First-principles data

LDA predicts that a sheet of rucklidgeite (PbBi2Te4) (2-layer stack) has a calculated band gap of 0.49 eV. Experimentally, PbBi2Te4 (R-3m) has a band gap of 0.23 eV (an indirect gap, at 17 K, by angle-resolved photoemission, on a single crystal).
r2SCAN gives Mn3IrN (space group R-3m) (remark: not the ground state) a magnetic moment of 2.04 μB/atom.